[PBEsol, with HSE06's band energies] K2S (Fm-3m), carriers: holes: hole mobility from full matrix elements, along the best axis = 0 cm²/(V s), weighted hole mobility, the mobility times the density-of-states mass to the power 3/2 = 15 cm²/(V s), momentum relaxation time of holes = 1 fs, acoustic phonons' share of the holes' resistance = 15 %, holes' density-of-states mass on HSE06's bands = 21.46 mₑ
[r2SCAN+rVV10] Ba2(OH)3I (P-62m): formation energy = -2.02 eV per atom
[r2SCAN with independent particles and HSE06's gap] Na5HfAs3 (P21/c): limiting solar efficiency of a film 100 nm thick = 13.0 %
[r2SCAN+D4] VO(OH) (Cmc21): volume = 9.1 Å³ per atom
[r²SCAN] Heusler Rh2CuSn (Fm-3m): formation energy = -0.37 eV per atom
[r2SCAN+rVV10] Tl3BO3 (P63/m) (remark: without LO-TO splitting): highest zone-center phonon = 1220 cm⁻¹
[r2SCAN+rVV10] KTlBi2S4 (Imma): electron effective mass = 0.19 electron masses
[PBEsol with the coupling to phonons] NaAgPb5 (P4/mmm): Sommerfeld coefficient γ = 9.35 mJ/(mol K²)
[r²SCAN] TlGa2AsSe6 (P1): electronic permittivity = 7.99
[r²SCAN] La6LuIn (Fm-3m): magnetic moment = 0.00 μB per atom
[PBEsol] Zr4RhAs (I422): logarithmic mean energy of the phonons that couple = 13.9 meV, London penetration depth without defects = 87 nm, coherence length without defects = 175 nm, spread of the superconducting gap over the Fermi surface = 32 %, product of λ and the phonons' mean square energy = 133 meV²
[the Bethe-Salpeter equation (on r2SCAN's bands)] CaO: binding energy of the lowest singlet exciton by the Bethe-Salpeter equation = 0.586 eV, height of the first bright exciton above the lowest singlet = 9 meV, separation of the lowest singlet from the first that isn't dark = 9 meV, total oscillator strength of the first bright exciton = 7.84 per nm³, best-polarised oscillator strength of the first bright exciton = 7.8 per nm³, height of the lowest singlet exciton above the lowest triplet = 50.5 meV
[a calculation of effective masses (r2SCAN on HSE06's structure, without spin-orbit coupling)] GaSbO4 (P-421m): mean hole mass = 1.55 mₑ, density-of-states mass of the electrons = 0.26 mₑ, electron mass in the lightest direction = 0.23 mₑ, electron mass in the heaviest direction = 0.28 mₑ, electrons' distance to the next band at their edge = 4.22 eV, density-of-states mass of the holes = 1.50 mₑ
[r2SCAN+rVV10] LaThBeSi3 (Pmm2): formation energy = -0.68 eV per atom
[r²SCAN] GeSi (P63mc): density = 3.93 g/cm³, energy above competing phases = 19 meV/atom, cohesive energy = 4.25 eV/atom
[PBEsol] Ba2CuZn (R3m): logarithmic mean energy of the phonons that couple = 6.6 meV, London penetration depth without defects = 65 nm, coherence length without defects = 2658 nm, product of λ and the phonons' mean square energy = 36 meV²
[G0W0 with spin-orbit coupling] alpha-PbF2 (Pnma): calculated band gap = 6.32 eV; vs measured: PbF2 (phase not stated): band gap = 5.8 eV (300 K)
[r²SCAN] Sn2WO5 (P212121), spin polarisation off: formation energy = -1.78 eV per atom
[r²SCAN] Li2MgIrGe (R3m): formation energy = -0.43 eV per atom
[r2SCAN+rVV10] Mn3GeS4 (Pm-3m): largest atomic moment = 4.30 μB, magnetisation = 0.00 T, lead of parallel spins over the best other order = -113 meV per magnetic atom
[PBEsol] Li2SO4 (Fddd) (remark: without LO-TO splitting): highest zone-center phonon = 1139 cm⁻¹; vs measured: Li2SO4 (P21/c): highest zone-centre phonon = 1194 cm⁻¹ (Raman)
[r²SCAN] KI2O5F (Cm): electronic permittivity by r2SCAN = 3.23
[HSE06] Li2CeI6 (P-31m): calculated band gap = 1.81 eV
[r²SCAN] ScInS2Cl2 (Pmmn): magnetic moment = 0.00 μB per atom
[r²SCAN] CaZr2N3 (Immm): formation energy = -1.80 eV per atom
[r²SCAN] MgSb2O4 (P42/mbc): mean mass of the heavier carrier = 2.21 mₑ, ratio of the heavier carrier's mean mass to the lighter one's = 2.17
[r2SCAN+rVV10] Ca(ClO2)2 (C2/m) (remark: without LO-TO splitting): highest zone-center phonon = 868 cm⁻¹
[r²SCAN] YRu (Pm-3m): density = 8.09 g/cm³, energy above competing phases = 37 meV/atom, cohesive energy = 5.50 eV/atom, states at Fermi level = 0.60 per eV per atom
[r2SCAN+rVV10] LiAgAs2Te4 (P21/m): volume = 28.9 Å³ per atom
[r²SCAN] Ti3Nb2Mo (P3m1): formation energy = -0.01 eV per atom
[r²SCAN] NaCd(SCN)3 (P63/m): electronic permittivity by r2SCAN = 2.34
[r2SCAN+rVV10] NaLi4InO4 (Pmmn): density = 3.27 g/cm³, energy above competing phases = 164 meV/atom, cohesive energy = 3.98 eV/atom